Computed values

Co₆FeMn in P4/mmm, +1.2% (100) biaxial strain
functional: DFT-PBEsol
lattice constant c: 7.008 Å
crystal density: 9.168 g/cm^3
mean nearest-neighbour distance: 2.433 Å
shortest Fe nearest-neighbour distance: 2.450 Å
distance from iron to the furthest atom in its first coordination sphere: 2.500 Å
strain along the (100) plane normal: -1.070 %

HfO₈SnTi₂ in Imm2
functional: DFT-PBE
E_form: -2.78 eV per atom

ordered Hf₀.₂₅Zr₀.₅Ti₀.₂₅O₂ in P4̄m2, under 16 GPa pressure
functional: r²SCAN+rVV10
computed Eg: 2.74 eV

CuAu-ordered copper indium telluride in P4̄m2
functional: DFT-PBE
bulk modulus B0: 43 GPa
experiment: CuInTe2 (I-42d): bulk modulus = 45.4 GPa

GeSiS2Se2 in C2, -0.5% uniaxial strain along [001]
functional: DFT-PBEsol
remark: doubtful
direction-averaged hole mass mh (harmonic mean): 1.057 mₑ

ordered GaP₀.₂₅As₀.₇₅ in P4̄m2, lattice parameters set to Al₄PAs₃ values
functional: DFT-PBEsol
remark: without LO-TO splitting
top zone-centre optical mode: 343 1/cm

Rb2TiF6 in P-3m1
functional: DFT (LDA)
computed Eg: 5.08 eV

In₃Ni₂ in P3̄m1, -2% (0001) biaxial strain
functional: DFT-PBE
mean atomic volume: 17.8 Å^3/atom
experiment: unstrained In3Ni2 (P-3m1): volume = 17.65 Å³/atom (diffraction)

ordered Hf₀.₅Ti₀.₅O₂ in I4̄m2, (001)-plane biaxial strain: -2.4%, cell clamped out of plane
functional: DFT-PBE
lowest Γ-point phonon frequency excluding acoustic modes (imaginary reported as negative): 77.53 1/cm

ordered Hf₀.₂₅Zr₀.₇₅O₂ in Pmmm, under 6 GPa pressure
functional: PBE0
computed Eg^dir: 5.848 eV

AlCoNi in Cm
functional: PET-OMat-S (machine-learned potential)
remark: without LO-TO splitting
top zone-centre optical mode: 369 1/cm

AlAs₇In₆ in Cm, -0.8% strain applied along the [100] axis
functional: DFT-r2SCAN
lattice constant a: 18.47 Å
lattice parameter b: 4.287 Å
lattice constant c: 10.47 Å
crystal density: 5.347 g/cm^3
mean nearest-neighbour distance: 2.587 Å
shortest In nearest-neighbour distance: 2.627 Å

ordered AlP₀.₅As₀.₅ in P3m1, +1% (0001) biaxial strain
functional: DFT-PBE
mean atomic volume: 22.5 Å^3/atom

PbH₂ (lead dihydride) in P4₂/mnm, under 16 GPa pressure
functional: PBE+D3(BJ)
mean atomic volume: 11.6 Å^3/atom

Ni₂P₅Zr₄ in P3̄m1
functional: DFT-PBE
mean atomic volume: 16.7 Å^3/atom

AuInSi in I4mm, on the lattice of CuInSi
functional: DFT-PBE
computed Eg: 0.00 eV

As₂AuGaZn in P2/m
functional: PET-MAD-S 1.6 (machine-learned potential)
remark: doubtful: it relaxed to a cell whose proportions differ from the given one's by over 8%
lowest Γ-point phonon frequency excluding acoustic modes (imaginary reported as negative): -77.64 1/cm

ordered Si₀.₅Ge₀.₅ in I4̄m2, +2% strain applied along the [110] axis
functional: MACE-MPA-0 (machine-learned potential)
mean atomic volume: 21.9 Å^3/atom

YGaN2 in P3m1, at 3 GPa
functional: MACE-MPA-0 (machine-learned potential)
mean atomic volume: 14.9 Å^3/atom

LuF₃ (lutetium fluoride) in P3̄m1, -1.2% (0001) biaxial strain
functional: PET-MAD-S 1.6 (machine-learned potential)
mean atomic volume: 13.4 Å^3/atom

Al3Ta3N8 in P-6, at 5 GPa
functional: DFT (LDA)
CBM effective mass: 0.80 mₑ

ReS₄Ti, two-dimensional crystal, +1.5% equibiaxial in-plane strain
functional: PBEsol+SOC
electron work function: 5.86 eV

CoNiSi₄ in Fd3̄m
functional: DFT-r2SCAN
E_form: -0.43 eV per atom

LaLuMgO₄ in I4mm, under 4.5 GPa pressure
functional: DFT-PBEsol
volume change: -2.752 %

ordered Mg₀.₂Cd₀.₂Zn₀.₆S in R3m
functional: PW91
E_form: -0.93 eV per atom

CuInSn₂ in P3̄m1
functional: PET-OMat-S (machine-learned potential)
bulk modulus B0: 42 GPa

2H-silver indium oxide, -2% (0001) biaxial strain
functional: HSE06@PBE
computed Eg: 1.42 eV
experiment: unstrained AgInO2 (3-layer polytype, R-3m): band gap = 2.05 eV (powder, diffuse reflectance)

zinc aluminate spinel in Fd3̄m, -2.4% (001) biaxial strain
functional: DFT-PBE
remark: doubtful: the differences between the cells may be largely numerical noise or rounding
CBM effective mass: 0.35 mₑ

ordered Ga₀.₅Al₀.₅Sb in Cm, +1.5% strain applied along the [010] axis
functional: DFT-r2SCAN
distance from gallium to the furthest atom in its first coordination sphere: 2.679 Å
strain averaged over the two transverse directions: -0.350 %

F₃Fe₂O in Amm2
functional: CHGNet 0.3.0 (machine-learned potential)
mean atomic volume: 12.3 Å^3/atom

SrBaNb2O6 in P4/mmm
functional: DFT (LDA)
crystal density: 6.471 g/cm^3
mean nearest-neighbour distance: 2.174 Å
lattice constant a: 5.693 Å
lattice constant c: 4.013 Å
average nearest-neighbor distance at the 12-coordinate Ba site: 2.859 Å

FeAsS in P21/c, -4.5% biaxial strain in the (100) plane, other dimensions held
functional: DFT-PBE
remark: doubtful
CBM effective mass: 2.09 mₑ